{"formula": "MnFeF6", "sg": "#15", "xc": "r²SCAN+U", "theoretical energy band gap [eV]": 1.25}
{"formula": "Li7CrN4", "sg": "#215", "case": "double counting: fixed, bands: r2scan, kelvin: 600", "xc": "r²SCAN+DMFT at 600 K with a fixed double counting, paramagnetic", "E_g (DMFT, paramagnetic) [eV]": 0.0, "largest PM-state long-lived site magnetic moment along one axis calculated with DMFT [μ_B]": 0.85, "largest unscreened (instantaneous) local moment along one axis within DMFT [μ_B]": 1.88}
{"formula": "BaWSe4", "sg": "#62", "case": "(111) surface", "xc": "r²SCAN+rVV10", "remark": "perhaps lowered by a distortion", "surface formation energy [J/m²]": 0.31}
{"formula": "Ti2Ni4P3", "sg": "#38", "xc": "r²SCAN+rVV10", "cell volume per atom [Å³/atom]": 11.8}
{"formula": "FeTa3N6", "sg": "C2/m", "xc": "r²SCAN+rVV10", "cell volume per atom [Å³/atom]": 12.2}
{"formula": "L12 FeNi3", "sg": "#221", "case": "(110) surface", "xc": "r2SCAN meta-GGA", "surface formation energy [J/m²]": 2.64}
{"formula": "MgRu2O6", "sg": "Pbcn", "xc": "HSE06 hybrid DFT", "theoretical energy band gap [eV]": 1.69}
{"formula": "BPO4", "sg": "#20", "xc": "r²SCAN0", "cell volume per atom [Å³/atom]": 10.1, "measured": "BPO4 (P3121): volume = 9.48 Å³/atom (diffraction)"}
{"formula": "Mo3CoP4", "sg": "#6", "xc": "r²SCAN+rVV10", "ρ_calc [g/cm3]": 7.05, "energy above the convex hull of competing phases [meV atom⁻¹]": 150, "crystal binding energy relative to isolated atoms [eV/atom]": 5.18, "electronic density of states at the Fermi level N(E_F) [per eV per atom]": 0.60}
{"formula": "Cr2SnTe5", "sg": "C2/m", "xc": "r²SCAN+rVV10", "maximum magnetic moment on an individual atom [μ_B]": 3.37, "saturation magnetic polarisation J_s [T]": 0.00, "abs((N_↑ − N_↓)/(N_↑ + N_↓)) at E_F [%]": 0.00, "ferromagnetic stabilization energy relative to the lowest competing magnetic order [meV per magnetic atom]": -7}
{"formula": "MgReN3", "sg": "#15", "xc": "r2SCAN meta-GGA", "modulus of elasticity in shear [GPa]": 33, "Young's modulus [GPa]": 89}
{"formula": "GdIrO3", "sg": "#62", "xc": "r2SCAN meta-GGA", "cell volume per atom [Å³/atom]": 11.7}
{"formula": "CoPd5Te4", "sg": "#23", "xc": "r2SCAN meta-GGA", "maximum magnetic moment on an individual atom [μ_B]": 1.14, "saturation magnetic polarisation J_s [T]": 0.06, "abs((N_↑ − N_↓)/(N_↑ + N_↓)) at E_F [%]": 20, "ferromagnetic stabilization energy relative to the lowest competing magnetic order [meV per magnetic atom]": 27}
{"formula": "MnFe2IrO6", "sg": "#24", "xc": "r²SCAN+U", "theoretical energy band gap [eV]": 0.18}
{"formula": "Ag2GaBO4", "sg": "#2", "xc": "r2SCAN meta-GGA", "ρ_calc [g/cm3]": 6.59, "crystal binding energy relative to isolated atoms [eV/atom]": 4.76}
{"formula": "NiSO3·5H2O", "sg": "#1", "xc": "r²SCAN+rVV10", "remark": "the magnetic order is undecided", "maximum magnetic moment on an individual atom [μ_B]": 1.69, "saturation magnetic polarisation J_s [T]": 0.15, "ferromagnetic stabilization energy relative to the lowest competing magnetic order [meV per magnetic atom]": 0.0}
{"formula": "Bi2Fe2O5", "sg": "#147", "xc": "r²SCAN+U+rVV10", "theoretical energy band gap [eV]": 0.00}
{"formula": "YBO3", "sg": "Pnma", "case": "(010) surface", "xc": "r2SCAN meta-GGA", "surface formation energy [J/m²]": 0.25}
{"formula": "HfTiSe3", "sg": "#11", "xc": "r²SCAN+rVV10", "enthalpy of formation [eV/atom]": -1.44}
{"formula": "CaLa2Fe3Ru3Si6", "sg": "#119", "case": "double counting: fixed, bands: r2scan, kelvin: 600", "xc": "r²SCAN+DMFT at 600 K with a fixed double counting", "magnetic-ion contribution to the states at the poorer edge of the DMFT gap (0 if there is no gap or a wide band sets it) [%]": 0.00}
{"formula": "ordered In0.5Ga0.5RuO3", "sg": "#155", "xc": "r2SCAN meta-GGA", "total magnetic moment per atom [μB/atom]": 0.00}
{"formula": "alpha-Ti2O3", "xc": "HSE06 hybrid DFT", "maximum magnetic moment on an individual atom [μ_B]": 0.59, "saturation magnetic polarisation J_s [T]": 0.00}
{"formula": "ZrWMoO7", "sg": "P-1", "xc": "r²SCAN+rVV10", "cell volume per atom [Å³/atom]": 11.9}
{"formula": "NiAs2O6", "sg": "P42/mnm", "xc": "r²SCAN+U", "energy of the lowest non-altermagnetic order relative to the lowest altermagnetic order [meV per magnetic atom]": -11.3}
{"formula": "LiInI4", "sg": "#14", "xc": "an optimally tuned hybrid with spin-orbit coupling", "theoretical energy band gap [eV]": 4.06}
{"formula": "RuV2O6", "sg": "#4", "xc": "r²SCAN+U", "enthalpy of formation [eV/atom]": -2.07}
{"formula": "Ti4O5N", "sg": "#24", "xc": "r2SCAN meta-GGA", "ρ_calc [g/cm3]": 4.46, "energy above the convex hull of competing phases [meV atom⁻¹]": 99, "crystal binding energy relative to isolated atoms [eV/atom]": 6.65, "electronic density of states at the Fermi level N(E_F) [per eV per atom]": 0.50}
{"formula": "Cr3CP", "sg": "#63", "xc": "r2SCAN meta-GGA", "theoretical energy band gap [eV]": 0.00}
{"formula": "Mo9Si", "sg": "#88", "xc": "r2SCAN meta-GGA", "ρ_calc [g/cm3]": 9.69, "energy above the convex hull of competing phases [meV atom⁻¹]": 83, "crystal binding energy relative to isolated atoms [eV/atom]": 5.58, "electronic density of states at the Fermi level N(E_F) [per eV per atom]": 0.61}
{"formula": "rock-salt MgTe", "case": "spin polarisation off", "xc": "r2SCAN meta-GGA", "enthalpy of formation [eV/atom]": -0.99, "measured": "MgTe (phase not stated): formation enthalpy = -50 kcal/mol (298 K)"}
{"formula": "YGaO2", "sg": "#11", "xc": "r2SCAN meta-GGA", "enthalpy of formation [eV/atom]": -2.74}
{"formula": "m-Ni4B3", "xc": "r2SCAN meta-GGA", "B_0 [GPa]": 235}